DFT-PBEsol predicts that wurtzite CdSe (space group P6_3mc, hexagonal) (-3% (0001) biaxial strain) has a volume of 27.3 Å³/atom. Experiment gives unstrained CdSe (P63mc) a volume of 28.05 Å³/atom (diffraction).

HSE03 predicts that anatase TiO2 (space group I4_1/amd, tetragonal) (+2% (001) biaxial strain) has a calculated band gap of 3.17 eV. In the lab, unstrained TiO2 (anatase, I41/amd) shows a band gap of 3.2 eV (bulk).

DFT (LDA) gives Rb2HgO2 (space group I4/mmm, tetragonal) a volume of 22.7 Å³/atom. As measured, it has a volume of 24.39 Å³/atom (diffraction).

PET-OMAD-S (machine-learned potential) predicts that half-Heusler TiCoSb (space group F-43m) (+2.4% biaxial strain in the (001) plane) has a volume of 16.9 Å³/atom.